DFT results

Ag2S (silver sulfide) (P21/m) by GGA-PBEsol → minimum pair distance r_min around Ag sites 2.390 Å
CuAu-ordered Ga0.5Al0.5As (P-4m2), uniaxially strained by +2% along [001], zero transverse strain by PBE+D3(BJ) → calculated VBM–CBM gap 0.88 eV
Sr-V-Bi compound SrVBi2 (I4/mmm) by revPBE → density of states N(E) averaged over approximately E_F ± 0.2 eV 0.448 states/eV per atom, spin polarization ratio near the Fermi energy 68.67 %, largest atomic spin magnetic moment 2.872 μB
CuPt-ordered In0.5Ga0.5Sb by DFT-LDA (remark: doubtful: it includes the strain energy of another functional's geometry) → formation energy -0.08 eV/atom
Fe3RhN (iron rhodium nitride) (Pm-3m) by GGA-PBE (remark: doubtful: the result may owe much to the strain of another method's geometry) → density of states N(E) averaged over approximately E_F ± 0.2 eV 1.183 states/eV per atom, spin polarization ratio near the Fermi energy -4.71 %, largest atomic spin magnetic moment 2.103 μB
fcc Rh by DFT-LDA → elastic tensor component C44 222.6 GPa [observed: C44 = 184.1 GPa (single crystal, 300 K)]
Li4PCl (R-3m), -4.5% biaxial strain in the (0001) plane, other dimensions held by GGA-PBEsol → lowest q = 0 optical phonon frequency ν_opt (minus sign if imaginary) 92.61 1/cm
SrSnF2I2, two-dimensional crystal, lattice parameters set to CaSnF2I2 values by GGA-PBEsol (remark: doubtful) → E_vac − E_CBM 3.77 eV
TaWCN (Pmm2), biaxial ε_∥ = -2%, (001) plane by optB88-vdW → density of states N(E) averaged over approximately E_F ± 0.2 eV 0.093 states/eV per atom
Ruddlesden-Popper Sr2ZrO4 (I4/mmm), -2.4% uniaxial strain along [001], other dimensions held by GGA-PBEsol → average nearest-neighbour interatomic distance 2.129 Å, shortest Sr nearest-neighbour distance 2.309 Å, first-shell Sr bond distance (max.) 2.309 Å
SbBiN2O (Cc) by DFT-LDA → volume per atom 15.5 A^3/atom
Hf3Ta (Pmm2) by GGA-PBE (remark: doubtful: it includes the strain energy of another functional's geometry) → formation energy 0.15 eV/atom
ordered Sn0.5Si0.5O2 (C2), uniaxially strained by -3% along [001], zero transverse strain by HSE06@PBE → calculated VBM–CBM gap 4.67 eV
ordered Ga0.5Al0.5N (P3m1), biaxial ε_∥ = +0.75%, (0001) plane by HSE06@PBE → calculated direct band gap 3.906 eV
NaPdIn (F-43m), at 1.5 GPa by GGA-PBE → unit-cell parameter a 6.499 Å, ρ_calc 5.910 g/cc, average nearest-neighbour interatomic distance 2.814 Å, average Na-site bond length (4 nearest neighbors) 2.814 Å
WO2 (Pa-3) by DFT-LDA → volume per atom 10.0 A^3/atom [observed: WO2 (P21/c): volume = 11.09 Å³/atom (diffraction)]
Mg2Nb2VO8 (C2/c) by PBE+U → volume per atom 11.7 A^3/atom
ScAgGe (P-62m) by GGA-PBEsol → density of states N(E) averaged over approximately E_F ± 0.2 eV 0.191 states/eV per atom
YLuTa2O8 (yttrium lutetium tantalum oxide) (P2), biaxial ε_∥ = +2.4%, (010) plane by r²SCAN → volume per atom 12.4 A^3/atom
InAlO3 (indium aluminum oxide) (R32) by MACE-MPA-0+D3(BJ) (machine-learned potential) → volume per atom 10.7 A^3/atom
ordered NiP0.5As0.5 (C2/m), +2.4% biaxial strain in (100), no Poisson relaxation by SevenNet-l3i5 (machine-learned potential) → total energy per atom referenced to zero strain 14.37 meV per atom, average in-plane stress (σ_xx + σ_yy)/2 (tensile > 0) 6.730 GPa
SnNbMoSe6 (tin niobium molybdenum selenide) (P3m1) by GGA-PBE → density of states N(E) averaged over approximately E_F ± 0.2 eV 0.416 states/eV per atom
cubic CaF2 by GLLB-SC → orientationally averaged effective hole mass (harmonic average) 2.504 mₑ
ordered Hf0.75Zr0.25O2 (P-42m) by GGA-PBE → calculated VBM–CBM gap 4.44 eV